First-principles data

A two-dimensional crystal of TiSTe (#156) (layer count 1) was studied in r2SCAN+D3(BJ), where its WF equals 5.08 eV.
L12 AuCu$_3$ was studied in r2SCAN meta-GGA, where its electronic density of states near the Fermi level (within about 0.4 eV) equals 0.280 states/eV per atom.
Within DFT (PBE), Al$_2$Ga$_2$GeO$_8$ (#12) is found to have a directionally averaged hole effective mass (harmonic mean) of 2.829 m₀.
A (110) slab of 3C-SiC (film thickness: 14.0 Å, termination: H) was studied in DFT (PBE), where its calculated E$_g$ equals 1.68 eV. As measured, bulk SiC (F-43m) has a band gap of 2.3 eV.